First-principles data

HSE predicts that HgMgSeTe (Pmn21) has a theoretical lowest direct band-gap energy E_dir of 1.135 eV and a hole eff. mass (directional harmonic avg.) of 0.417 mₑ.

r²SCAN predicts that MgCdZn4Se6 (P3m1) has a theoretical lowest direct band-gap energy E_dir of 1.496 eV.

HSE predicts that TiTa (Pmmn) has an average DOS within approximately ±0.2 eV of the Fermi level of 0.789 states/eV per atom, a Hill shear modulus of 59.54 GPa, a modulus of elasticity (Hill average) of 158.8 GPa, a Poisson's ratio (Voigt–Reuss–Hill average) of 0.334, a polycrystalline longitudinal sound velocity of 4.714 km/s and a vt (polycrystal) of 2.355 km/s.

r2SCAN+rVV10 predicts that YGaI2Cl2 (P-1) (+1% biaxial strain in the (001) plane) has an E(ε) − E(0) of 0.390 meV per atom and an average in-plane normal stress (+ tensile, − compressive) of 0.199 GPa.

GGA-PBEsol gives Au4In3Sb3 (P3m1) (+2% biaxial strain in the (0001) plane) an average DOS within approximately ±0.2 eV of the Fermi level of 0.376 states/eV per atom, an E(ε) − E(0) of 5.614 meV per atom and an average in-plane normal stress (+ tensile, − compressive) of 1.918 GPa.

r²SCAN gives Ag2PtI3Br (Amm2) (on the lattice of K2PtI3Br) a lowest ω_opt(Γ) (< 0 if imaginary) of -47.38 cm-1.

PET-MAD-S 1.6 (machine-learned potential) predicts that Mo4IrRhCu2 (P4/mmm) (-4.5% biaxial strain in the (001) plane, other dimensions held) has an E(ε) − E(0) of 110.4 meV per atom and an average in-plane normal stress (+ tensile, − compressive) of -31.70 GPa.

r2SCAN+D4 predicts that C2H8N2 (P21/c) (at 4 GPa) has a V/N of 6 A^3/atom. Measurements on C2H8N2 (P21/c) at ambient pressure find a volume of 6.74 Å³/atom (296 K, diffraction).

DD-RSH-CAM predicts that Tl2CdGeO4 (I-4) (on the lattice of K2CdGeO4) has a theoretical VBM–CBM gap of 3.2 eV.

HSE gives Hf2Ta7C6 (P1) (remark: doubtful: it includes the strain energy of another functional's geometry) a ΔHf of -0.8 eV/atom.

BEEF-vdW gives YTlSeTe (P-6m2) an elastic constant C13 of 19.92 GPa, an elastic constant C33 of 57.61 GPa, an elastic constant C44 of 17.84 GPa, a Poisson's ratio (Voigt–Reuss–Hill average) of 0.261, a polycrystalline longitudinal sound velocity of 3.017 km/s and a vt (polycrystal) of 1.717 km/s.

r2SCAN+D3(BJ) gives Bi2TeI (R-3m) (-1.6% biaxial strain in the (0001) plane) a theoretical lowest direct band-gap energy E_dir of 0.192 eV.

SevenNet-0 (machine-learned potential) gives PtRhNi (P3m1) a Hill shear modulus of 59.11 GPa, a modulus of elasticity (Hill average) of 163.6 GPa, an elastic constant C11 of 372.9 GPa, an elastic constant C12 of 223.0 GPa, an elastic constant C13 of 150.4 GPa and an elastic constant C33 of 339.1 GPa.

MS2 predicts that TiRhCoCu (Pmmm) has a magnetic moment of 0.2 μB/atom.

r2SCAN+rVV10 gives FeSeSN3Cl2 (P-1) a crystallographic density Dx of 3.165 g/cm³, an average nearest-neighbor distance of 1.815 angstrom, a cell length a of 5.704 angstrom, a length of lattice vector b of 6.833 angstrom, a c of 8.079 angstrom and an average distance from the Fe site to its 2 nearest neighbors of 1.834 angstrom.

HSE gives Cu9Hg2Ge (P4/mmm) a lowest ω_opt(Γ) (< 0 if imaginary) of 60.89 cm-1.

PET-OMat-S (machine-learned potential) gives CoPt5Cu4 (P4/mmm) an elastic constant C44 of 85.83 GPa, a Poisson's ratio (Voigt–Reuss–Hill average) of 0.338, a polycrystalline longitudinal sound velocity of 4.218 km/s, a vt (polycrystal) of 2.088 km/s and a θD^el of 291.2 K.

SG4 predicts that Sc2RhCoGa4 (Amm2) has a theoretical VBM–CBM gap of 0.0 eV.

SevenNet-0 (machine-learned potential) gives Cu4CoAl5 (P4/mmm) (remark: doubtful: it relaxed to a cell whose proportions differ from the given one's by over 8%) a ΔHf of -0.3 eV/atom.

DFT-LDA predicts that Fe4Ga3Ge (P4/mmm) has a magnetic moment of 0.2 μB/atom.

GGA-PBEsol gives NaLiCuF6 (P-31c) an average DOS within approximately ±0.4 eV of the Fermi level of 0.350 states/eV per atom, an electron spin polarization in an energy window around EF of 77.52 %, a largest local spin magnetic moment μ_spin of 0.496 μ_B and a total-energy difference E − E(ordered P312) of -0.980 meV per atom.

GGA-PBEsol gives ordered Mg0.25Zn0.75O (Pm) a cell length a of 5.193 angstrom, a length of lattice vector b of 3.256 angstrom, a c of 5.609 angstrom, a crystallographic density Dx of 4.979 g/cm³, an average nearest-neighbor distance of 1.971 angstrom and an angle between the a and c axes of the conventional cell of 90.00 deg.

GGA-PBEsol gives EuCa6 (R-3) a crystallographic density Dx of 2.335 g/cm³, an average nearest-neighbor distance of 3.715 angstrom, a cell length a of 16.13 angstrom, a c of 3.715 angstrom and an average distance from the Eu site to its 8 nearest neighbors of 3.723 angstrom.

GGA-PBEsol predicts that NaAlTiSe4 (I-4) has an electron band mass of 0.90 mₑ.